Calculated properties

[r²SCANh] PbPdTi (F-43m, no. 216), on the lattice of TiPdSn: calculated minimum direct band gap = 1.698 eV
[EV93] Ca5B3O9F (Cm, no. 8): ⟨ε∞⟩ = 2.824, mean long-wavelength refractive index = 1.680
[GGA-PBEsol] MgZnCd5O7 (Cm): polycrystalline shear wave velocity = 1.879 km/s, θD^el = 258.7 K
[r²SCAN] Ni2FeTe4 (C2/m, no. 12), at 5 GPa (remark: doubtful: the average over energy may be far from the value at the Fermi level itself, and can even change the other way): electronic DOS in a window of about ±0.2 eV centered on the Fermi energy = 0.699 states/eV per atom
[GGA-PBEsol] Sn2InPtBa (Imm2, no. 44): bulk modulus = 67 GPa
[HSE] Ga3In2P3Sb2 (R3m, no. 160): calculated band-gap energy = 0.00 eV
[rVV10] SnZrSe2Te2 (P3m1, no. 156), on the lattice of ZrTiSe2Te2: electronic DOS in a window of about ±0.2 eV centered on the Fermi energy = 0.418 states/eV per atom
[r²SCAN] Y3AsBi2 (P-3m1, no. 164): atomic volume = 29.1 Å³ per atom
[PET-OMat-S (machine-learned potential)] ceria (CeO2) (Fm-3m, no. 225), +2.4% uniaxial strain along [110]: orientation-averaged phonon thermal conductivity at room temperature = 10.54 W m⁻¹ K⁻¹, mean phonon thermal conductivity κph at room temperature, excluding phonon-isotope scattering = 10.55 W m⁻¹ K⁻¹ [measured: unstrained CeO2 (Fm-3m): thermal conductivity 10.8 W/(m K) (300 K)]
[OFR2] Ni3Sr2 (P-3m1, no. 164): atomic volume = 24.5 Å³ per atom
[r²SCAN] RbKNa2Se2 (P4mm): static εr = 8.1
[GGA-PBEsol] AlGaIn3P5 (Imm2, no. 44): lowest optical phonon frequency at Γ (imaginary shown as negative) = 55.89 1/cm
[GGA-PBEsol] HfSn2GeO8 (Cmmm): bulk modulus = 207 GPa
[SCAN] WVO5 (Amm2, no. 38), on the lattice of RuWO5: net spin moment = 0.13 μB per atom
[r²SCAN+D3(BJ)] Bi2Ag2O2SSe (P4mm, no. 99) (remark: without LO-TO splitting): ω_max(Γ) = 435 1/cm
[HSE] In4B2P3As3 (P3m1, no. 156), at 4 GPa: atomic volume = 21.0 Å³ per atom
[SCAN] Sr2SeTe (P4/nmm, no. 129): calculated band-gap energy = 2.32 eV
[GGA-PBEsol] Ni2SrSi2N (I4/mmm, no. 139): lowest optical phonon frequency at Γ (imaginary shown as negative) = 132.5 1/cm
[MS-PBEl] cubic CaSiO3 perovskite (Pm-3m, no. 221): heat of formation = -2.76 eV atom⁻¹ [measured: CaSiO3 (β (wollastonite), P-1): formation enthalpy -378.6 kcal/mol (298 K)]
[SG4] B2 GaCo (Pm-3m, no. 221), -1% uniaxial strain along [001]: lowest optical phonon frequency at Γ (imaginary shown as negative) = 246.9 1/cm
[GGA-PBEsol] Ca3NbN3 (Cmcm): atomic volume = 16.7 Å³ per atom
[r²SCAN] B3 AlP, +3.6% uniaxial strain along [111]: atomic volume = 21.0 Å³ per atom
[HSE] BeMg3SeTeS2 (Cm), -1.6% uniaxial strain along [010]: calculated minimum direct band gap = 3.338 eV
[TM] Al3Cu2NiY3 (P-62m, no. 189): electronic DOS in a window of about ±0.2 eV centered on the Fermi energy = 0.784 states/eV per atom